DFT results

r2SCAN meta-GGA gives Sr₅Zr₃F₂₂ (P2₁2₁2, #18) a volume of 13.5 Å³ per atom. When it is measured, the volume is 13.49 Å³/atom (diffraction). r2SCAN meta-GGA gives La2CoNi3As4 (P-4m2) a volume of 17.1 Å³ per atom. r2SCAN meta-GGA gives Mg₇Ga (P6̄m2, #187) a volume of 21.4 Å³ per atom. r2SCAN+U gives SrMg14FeO16 (Pmmm) a volume of 10.0 Å³ per atom. r2SCAN meta-GGA gives ZnIn₄Ga₃ (C2/m, #12) a volume of 22.1 Å³ per atom. r2SCAN+rVV10 gives Cs₃AuTe (P2₁/m, #11) a volume of 45.6 Å³ per atom. r2SCAN+rVV10 gives MgIn₂Te₂Se₂ (C2, #5) a volume of 31.8 Å³ per atom. r2SCAN meta-GGA predicts that ordered BaGa₁.₅Al₀.₅ (Fmmm, #69) has a volume of 29.4 Å³ per atom. r2SCAN+U gives CuSn(PO₄)₂ (P2₁/m, #11) a volume of 11.9 Å³ per atom. r2SCAN meta-GGA predicts that Zr₃NiIr₂InGa₂ (Amm2, #38) has a volume of 17.2 Å³ per atom. r2SCAN meta-GGA predicts that K₂La(NO₃)₅·2H₂O (Fdd2, #43) has a volume of 12.8 Å³ per atom. r2SCAN+U+rVV10 gives Cs₃MnBr₅ (I4/mcm, #140) a volume of 38.4 Å³ per atom. Experiment gives it a volume of 39.83 Å³/atom (diffraction).